DFT results

Zn2TeSe (space group I-42d)
functional: perturbation theory (r2SCAN)
high-frequency dielectric constant used as input to AMSET: 7.2

ilmenite silver antimonate (space group No. 148)
functional: hybrid DFT (HSE06)
calculated electronic band gap: 1.8 eV
measured: optical gap 2.5 eV (at room temperature, by spectroscopic ellipsometry, on a pressed pellet)